DFT results

We ran r²SCAN on Ir₅Ni₃ [P-4m2] and found that its magnetic moment per atom is 0.00 μ_B/atom.

When Cl₆MgSn [P312] is calculated with r²SCAN+rVV10, the volume is 25.4 Å³/atom.

We ran PBEsol on Cu: the Cu(111) surface with 1 Cl, 2 O and 1 H added, structure d97da7 and found that its energy difference ΔE with respect to the starting configuration is -0.68 eV.

We ran LDA on Cr₄Ge₃V [I4/mcm] and found that its ΔEf is -0.10 eV per atom.

When AuBiPd₆ [P4/mmm] is calculated with r²SCAN+rVV10, the volume is 16.1 Å³/atom.

We ran r²SCAN on a (101)-oriented LaPPt surface [I4₁md] and found that its surface energy per unit area is 1.31 J m-2.

We ran HSE06 on Br₂ClN₃Zr₃ [C2/m] and found that its calculated minimum vertical gap between the valence and conduction bands is 2.46 eV.

When Br|Ge2Si2|CN at +1.5% strain with 8×10¹² electrons per cm² is calculated with LDA (rigid bands), the energy-gap Stark shift is 65 meV, the gate bias (VG) is -0.280 V and the capacitive effective thickness is 1.53 nm.

We ran HSE06 on O₃SbTl [P-31c] and found that its calculated minimum vertical gap between the valence and conduction bands is 3.27 eV.

When AcInTe₂ [Fm-3m] is calculated with r²SCAN+rVV10, the volume is 32.6 Å³/atom.

In the lab, TbAl2Si2 (P-3m1) shows a volume of 20.00 Å³/atom (diffraction). We ran r²SCAN on TbAl2Si2 [P-3m1] and found that its volume is 20.0 Å³/atom.

In the lab, PbTiO3 (P4mm) shows an ionisation energy of 6.9 eV (valence band maximum relative to vacuum). We ran r²SCAN+rVV10 on a (100)-oriented tetragonal perovskite lead titanate surface and found that its semilocal IP is 5.38 eV and its semi-local DFT electron affinity (EA) is 3.34 eV.